Li$_5$NiNb$_6$O$_{18}$ (P3) | r2SCAN | bulk modulus: 130 GPa
YHf$_3$N$_4$ (R-3m) | r2SCAN | shear modulus: 163 GPa | Young's modulus: 403 GPa
CsNiFeF6 (Imma) | r²SCAN+U | density: 4.30 g/cm³ | energy above competing phases: -17 meV/atom
LaPr$_3$ (I4/mmm), (100)-oriented surface | r2SCAN | surface energy: 0.8 J/m²
ZrGa$_2$Al$_2$C$_4$ (P-3m1) | r2SCAN | volume: 12 Å³ per atom
Mo$_3$Cr$_{13}$ (Amm2) | r2SCAN | shear modulus: 115 GPa | Young's modulus: 263 GPa
Sr2RhZn (P21/m) | r2SCAN | shear modulus: 19 GPa | Young's modulus: 47 GPa
Y$_4$ZrSi$_3$ (P-31m) | r2SCAN | volume: 23 Å³ per atom
InAlO$_3$ (P6$_3$/mmc) | r²SCAN, without spin-orbit coupling, averaged at 300 K, over all directions | mean hole mass: 2.01 mₑ
Ti$_2$Nb$_2$C$_3$ (C2/m), (31-1)-oriented surface | the study of adsorption in HSE06+D4 (starting from r²SCAN's structures) | adsorption energy of Cl by HSE06+D4: -2.49 eV
DyPt3Si2 (C2/m), (100) surface | r2SCAN | surface energy: 1.5 J/m²
CeYbSe$_3$ (Cmcm) | r²SCAN+rVV10 | calculated band gap: 0.0 eV
Sr$_7$Mn$_4$SnSb$_4$O$_{24}$ (P1) | HSE06 | formation energy: -2.2 eV per atom
CdAlSbTe (R3m) | G0W0 from r²SCAN | calculated band gap by G0W0: 2.00 eV
BaSrInNbO6 (F-43m) | r2SCAN | formation energy: -2.9 eV per atom
ordered Mg$_{0.2}$Hg$_{0.4}$Cd$_{0.4}$Se (C2) | r²SCAN+rVV10 | formation energy: -0.7 eV per atom
ZrCu2Zn9 (I41/amd) | r2SCAN | density: 7.89 g/cm³ | energy above competing phases: 12 meV/atom | cohesive energy: 2.41 eV/atom | states at Fermi level: 0.17 per eV per atom
BaGaAlSe$_4$ (P4/nbm) | r²SCAN+rVV10, without spin-orbit coupling, over all directions | electron effective mass: 0.34 electron masses
Y3VCo8 (R3m), (0001) surface, another cut | r2SCAN | surface energy: 1.6 J/m²
Ga2SbTe3 (Immm), (010) surface | RPBE | surface energy: 0.1 J/m²
tetradymite-type Sb$_2$Te$_2$Se | r²SCAN+D4 | density: 6.13 g/cm³ | energy above competing phases: -12 meV/atom
orthorhombic LaFeO3 (Pnma) | r²SCANh | largest atomic moment: 3.92 μB | magnetisation: 0.00 T | lead of parallel spins over the best other order: -247 meV per magnetic atom; vs lab value: ordered moment 3.9 μB (orthorhombic perovskite, for Fe), saturation magnetisation 0.00829 T (orthoferrite (perovskite), 298 K, weak net moment of canted antiferromagnet)
Pr$_2$VSbO$_8$ (I-4m2) | HSE06 (remark: 4f levels left out) | calculated least direct gap: 5.07 eV
rosiaite (lead metaantimonate), (0001)-oriented surface | r2SCAN | surface energy: 0.4 J/m²